DFT results

Calculations on tetragonal Au5Cu3 (P4/mmm, tetragonal) with r²SCAN yield an a-axis lattice constant of 2.869 angstrom and a unit-cell edge length c of 14.87 angstrom. Calculations on Fe substituting for Pd in Mg3Pd3In (R-3m) (1 in 12) with r²SCAN yield an a-axis lattice constant of 8.960 angstrom, a unit-cell edge length c of 5.487 angstrom, a mean dopant–neighbour distance over the 8 closest atoms of 2.757 angstrom and a ΔV_atom/V_atom of 0.137 %. Calculations on N substituting for C (site 4 of 4) in Hf5Ta2C7 (C2/m) (1 in 21) with r²SCAN yield an a-axis lattice constant of 5.605 angstrom, a b lattice parameter of 3.237 angstrom, a unit-cell edge length c of 18.63 angstrom, a mean dopant–neighbour distance over the 6 closest atoms of 2.309 angstrom and a ΔV_atom/V_atom of -0.314 %. Calculations on substitutional Ag on the Pd site (Ag_Pd) in MoSi2-type Ti2Pd (I4/mmm, tetragonal) (1 in every 9 substituted) with r²SCAN yield an a-axis lattice constant of 3.096 angstrom, a unit-cell edge length c of 10.05 angstrom, a mean dopant–neighbour distance over the 8 closest atoms of 2.765 angstrom and a ΔV_atom/V_atom of 0.800 %. Calculations on substitutional Ge on the Al site (Ge_Al) in tetragonal ScFe2Al4 (I4/mmm, tetragonal) (1 in every 16 substituted) with r²SCAN yield an a-axis lattice constant of 6.433 angstrom, a unit-cell edge length c of 5.004 angstrom, a mean dopant–neighbour distance over the 9 closest atoms of 2.636 angstrom and a ΔV_atom/V_atom of -0.200 %. Calculations on tetragonal ScMnAsO (P4/nmm, tetragonal) with r²SCAN yield an a-axis lattice constant of 3.808 angstrom and a unit-cell edge length c of 8.497 angstrom. Calculations on rhombohedral Mg3Y4Bi (R-3m, rhombohedral) with r²SCAN yield an a-axis lattice constant of 5.381 angstrom, a unit-cell edge length c of 26.36 angstrom, a D_calc of 4.805 g/cm^3, a mean nearest-neighbour distance of 3.218 angstrom and a shortest interatomic contact of 3.149 angstrom. With r²SCAN, we obtain for Ba substituting for Cs in CsRbH2 (P4/mmm) (1 in 8) an a-axis lattice constant of 3.710 angstrom, a unit-cell edge length c of 7.440 angstrom, a mean dopant–neighbour distance over the 8 closest atoms of 2.913 angstrom and a ΔV_atom/V_atom of 0.836 %. Calculations on Heusler CeCu2In with GGA-PBEsol yield an a-axis lattice constant of 6.635 angstrom, a D_calc of 8.686 g/cm^3, a mean nearest-neighbour distance of 2.873 angstrom and a shortest interatomic contact of 2.873 angstrom. As measured, it has a = 6.785 Å (MnCu2Al type). Calculations on triclinic PbBiVO5 (P-1, triclinic) with r²SCAN yield an a-axis lattice constant of 5.776 angstrom, a b lattice parameter of 7.151 angstrom and a unit-cell edge length c of 7.211 angstrom. In the lab, PbBiVO5 (P-1) shows a = 5.609, b = 7.111, c = 7.298 Å (298 K, X-ray and neutron diffraction, on the paper's own axes). With r²SCAN, we obtain for Ge7Si7C2 (Cm) an a-axis lattice constant of 24.39 angstrom, a b lattice parameter of 3.753 angstrom and a unit-cell edge length c of 6.449 angstrom. Calculations on substitutional Au on the Rh site (Au_Rh) (next to 8 Mg and 4 Rh) in tetragonal Mg2WRh3 (P4/mmm, tetragonal) (1 in every 12 substituted) with r²SCAN yield an a-axis lattice constant of 2.916 angstrom, a unit-cell edge length c of 10.50 angstrom, a mean dopant–neighbour distance over the 12 closest atoms of 2.781 angstrom and a ΔV_atom/V_atom of 1.304 %.